Simulation summary

According to PBEsol, orthorhombic Zr<sub>5</sub>Ru intermetallic [Cmmm] (at the lattice parameters of Nb<sub>5</sub>Ru) has a near-Fermi-level density of states (DOS, window half-width ≈ 0.2 eV) of 0.989 states/eV per atom.
According to MS-B86bl, tetragonal hafnium iron nickel silicide (HfFeNiSi<sub>2</sub>) [I-4m2] (uniaxially strained by -0.8% along [001]) has a cell volume per atom of 13.2 Å³/atom.
According to r²SCAN+SOC, rhombohedral copper silver boride (Cu<sub>2</sub>AgB) [R3m] (remark: doubtful: it includes the strain energy of another functional's geometry) has a formation energy of 0.44 eV/atom.
According to MACE-MPA-0 (machine-learned potential), vacancy-ordered double perovskite caesium hexachloroplumbate(IV) has a formation energy of -1.48 eV/atom.
At the r2SCAN level, Ge3Sn5 [P-43m] shows a volumetric mass density of 5.543 g/cm^3, a mean nearest-neighbor separation of 2.690 Å, a unit-cell edge length a of 6.241 Å and an average Sn-site bond length (4 nearest neighbors) of 2.720 Å.
At the MS-PBEl level, orthorhombic HfAuNiCu intermetallic [Pmmm] shows a near-Fermi-level density of states (DOS, window half-width ≈ 0.2 eV) of 0.964 states/eV per atom and a mean carrier speed at the Fermi energy of 2.848 10⁵ m/s.
According to PBEsol, rhombohedral Cu<sub>3</sub>TaSe<sub>3</sub>Te [R3m] has a cell volume per atom of 22.7 Å³/atom.
At the SevenNet-l3i5 (machine-learned potential) level, tetragonal strontium ruthenium gallium nitride (Sr<sub>2</sub>RuGaN) [P4/mmm] shows a second-order elastic constant C<sub>44</sub> of 19.58 GPa, a polycrystalline Poisson's ratio ν (Hill average) of 0.312, a longitudinal wave velocity of the polycrystalline aggregate of 3.826 km s⁻¹, a polycrystalline shear wave velocity of 1.999 km s⁻¹ and an elastic Debye temperature θ<sub>D</sub> of 233.9 K.
At the PBEsol level, trigonal Sn<sub>4</sub>Pb<sub>2</sub>SeTe<sub>5</sub> [P3m1] shows a compression modulus of 47 GPa.
According to PBEsol0, trigonal zinc telluride (ZnTe) [P3m1] has a computed direct gap E<sub>g</sub>,dir of 2.792 eV. Experiment gives ZnTe (F-43m) a band gap of 2.26 eV.
According to OFR2, tetragonal Ru<sub>2</sub>Al<sub>3</sub> intermetallic [I4/mmm] ((110) biaxial strain, ε<sub>∥</sub> = -4.5%, ε<sub>⊥</sub> = 0) has a near-Fermi-level density of states (DOS, window half-width ≈ 0.2 eV) of 0.232 states/eV per atom, an elastic strain energy of 94.72 meV per atom and an average in-plane normal stress (+ tensile, − compressive) of -27.68 GPa.
According to r2SCAN, SrCaBi2O6 [R3] (-2.25% biaxial strain in the (10-10) plane) has a cell volume per atom of 14.9 Å³/atom.
According to LDA, LuSH [P-6m2] has a computed energy gap of 1.09 eV.
At the HSE06 level, hexagonal calcium mercury oxide (CaHgO<sub>2</sub>) [P6<sub>3</sub>/mmc] shows an effective mass of electrons of 0.84 mₑ.
At the r2SCAN level, Al4GaInP2As4 [Cm] shows a computed direct gap E<sub>g</sub>,dir of 2.090 eV.
According to PBEsol+SOC, rhombohedral SrNiCu<sub>2</sub> intermetallic [R3m] has a near-Fermi-level density of states (DOS, window half-width ≈ 0.2 eV) of 0.474 states/eV per atom and a mean carrier speed at the Fermi energy of 5.231 10⁵ m/s.